Simulation summary

1. HfZrCoP (hafnium zirconium cobalt phosphide) [P-1], SL with (m, n) = (2, 2): DFT (PBE) average DOS within approximately ±0.4 eV of the Fermi level 0.796 states/eV per atom
2. InTe (indium(II) telluride), nanosheet, 2L, parallel, top-layer Te over bottom-layer In: PBE+D3 CBM depth below vacuum 4.05 eV
3. Heusler Co2SnTi [Fm-3m]: LDA (VWN) calculated electronic band gap 0.00 eV
4. Cd2Zn2Se2TeS [P3m1], 2 + 2 superlattice: Stillinger-Weber (force field) cell volume per atom 25.8 Å³/atom
5. NaMgAs [P4/nmm]: DFT (PBEsol) cell volume per atom 22.7 Å³/atom [experiment: volume = 23.26 Å³/atom (diffraction)]
6. MoSe2 (molybdenum(IV) selenide), nanosheet, double layer, interlayer rotation 180°, Se–Se eclipsed across the interface: rev-vdW-DF2 lattice parameter along the a axis 3.299 Å, mean nearest-neighbour distance 2.538 Å, geometric thickness (center to center of the outermost atoms) 10.47 Å, center-to-center interlayer distance 7.113 Å
7. La2AlGaO6 (lanthanum aluminum gallium oxide) [P4/mmm], SL with (m, n) = (1, 1): SevenNet-l3i5 (machine-learned potential) bulk modulus B 186 GPa
8. Ga2SSe3Tl2 [P3m1]: PET-OMAD-S+D3(BJ) (machine-learned potential) cell volume per atom 24.8 Å³/atom
9. Al2AsSb [P-4m2], SL with (m, n) = (1, 1): GW (G0W0@PBE) calculated electronic band gap 1.14 eV
10. CoPdPtNi2 [Pm], 1 + 1 superlattice: DFT (PBEsol) cell volume per atom 12.4 Å³/atom
11. Ge3Ni4Si [Pm]: DFT (PBE) E_f -0.35 eV atom⁻¹
12. Br2ClCsSn [P4/mmm]: DFT (PBEsol) (remark: doubtful: it includes the strain energy of another functional's geometry) E_f -1.40 eV atom⁻¹
13. S2Se2TaW [Pm]: DFT-LDA average DOS within approximately ±0.4 eV of the Fermi level 0.423 states/eV per atom
14. Cu2AlInO4 (copper aluminum indium oxide) [P3m1], SL with (m, n) = (1, 1): HSE06 hybrid DFT largest atomic spin magnetic moment 0.778 μB
15. GeHfO8Zr2 [P1], SL with (m, n) = (2, 2): SevenNet-l3i5 (machine-learned potential) cell volume per atom 11.6 Å³/atom
16. Au3BrPRb [P3m1]: SevenNet-l3i5 (machine-learned potential) cell volume per atom 31.6 Å³/atom
17. WTe2 (tungsten(IV) telluride), nanosheet, 2L, θ = 180°, Te-over-hollow registry: rev-vdW-DF2 CBM depth below vacuum 3.85 eV
18. CoNiAl2 [P4/mmm]: DFT (PBEsol) cell volume per atom 11.5 Å³/atom
19. chalcopyrite zinc germanium diarsenide [I-42d]: HSE06@PBE calculated electronic band gap 0.93 eV [experiment: band gap = 1.16 eV (chalcopyrite)]
20. WS2, sheet: optB88-vdW ionisation energy 5.97 eV
21. MoTe2 (molybdenum(IV) telluride), nanosheet: HSE06@PBE (remark: doubtful: the step to a band edge, which was taken from another method's bands, may not hold here) ionisation energy 4.97 eV
22. YAuSn intermetallic [P6_3mc]: DFT (PBEsol) (remark: doubtful) average DOS within approximately ±0.4 eV of the Fermi level 0.173 states/eV per atom
23. TiSiO4 (titanium orthosilicate) [Cmmm]: r2SCAN meta-GGA calculated electronic band gap 1.50 eV
24. Al2GeSiY2 [C2/m], SL with (m, n) = (2, 2): DFT (PBE) cell volume per atom 20.1 Å³/atom